BaAl$_4$O$_7$ (Pmn2$_1$, no. 31) by r2SCAN → volume 13.5 Å³ per atom
Na$_3$Ge$_3$TaSi$_2$O$_{14}$ (P1, no. 1) by r2SCAN → volume 12.3 Å³ per atom
NaLiCdSiSe$_4$ (Pc, no. 7) by r2SCAN+rVV10 → volume 25.7 Å³ per atom
Mg$_2$CoGa$_2$ (I4/mmm, no. 139) by r2SCAN → volume 16.3 Å³ per atom
ThVN3 (Pm-3m) by r2SCAN → volume 11.4 Å³ per atom
Cu$_2$SiSeS$_2$ (Cc, no. 9) by HSE06 → volume 19.0 Å³ per atom
LiPt (P-6m2) by r2SCAN+D4 → volume 13.5 Å³ per atom [measured: volume 13.62 Å³/atom (diffraction)]
CuZn2GaTe4 (Pmn21) by r2SCAN → volume 27.9 Å³ per atom
Ag$_2$Te (Cc, no. 9), no spin by r2SCAN+rVV10 → volume 23.8 Å³ per atom [measured: Ag2Te (P21/c): volume 22.56 Å³/atom (297 K, diffraction)]
LiBiAl6V8O32 (R3) by r2SCAN+rVV10 → volume 12.1 Å³ per atom
BaAg$_2$GeS$_4$ (I$\bar{4}$2m, no. 121) by r2SCAN → volume 23.7 Å³ per atom [measured: volume 23.36 Å³/atom (diffraction)]
Pd4InAl (P4/nmm) by r2SCAN+rVV10 → volume 15.2 Å³ per atom
RbHfAsS (P4/nmm, no. 129) by r2SCAN → volume 31.2 Å³ per atom
Ra$_3$Hf$_8$N$_{12}$ (P$\bar{3}$m1, no. 164) by r2SCAN → volume 15.0 Å³ per atom
MnV2O6 (C2/c) by r2SCAN+U → volume 14.0 Å³ per atom [measured: MnV2O6 (C2/m): volume 11.39 Å³/atom (diffraction)]
TiMo$_3$C$_4$ (R3m, no. 160) by r2SCAN → volume 10.3 Å³ per atom
TaNb$_8$C$_3$P$_5$SBr (P3m1, no. 156) by r2SCAN+D4 → volume 15.1 Å³ per atom
LiAs$_3$O$_8$ (P2/c, no. 13) by r2SCAN+rVV10 → volume 9.2 Å³ per atom
K$_7$La$_5$H$_2$O$_{10}$ (P$\bar{3}$m1, no. 164) by r2SCAN → volume 18.9 Å³ per atom
RbAsF$_6$ (R$\bar{3}$m, no. 166) by r2SCAN → volume 15.8 Å³ per atom
Al$_2$SiO (R$\bar{3}$m, no. 166) by r2SCAN → volume 18.5 Å³ per atom
NiCrP$_2$S$_6$ (P2$_1$, no. 4) by r2SCAN+rVV10 → volume 19.0 Å³ per atom
Ti$_7$Rh$_{10}$Ga$_3$ (P4/mmm, no. 123) by r2SCAN → volume 14.3 Å³ per atom
TiPd$_2$Be (Fm$\bar{3}$m, no. 225) by r2SCAN → volume 13.6 Å³ per atom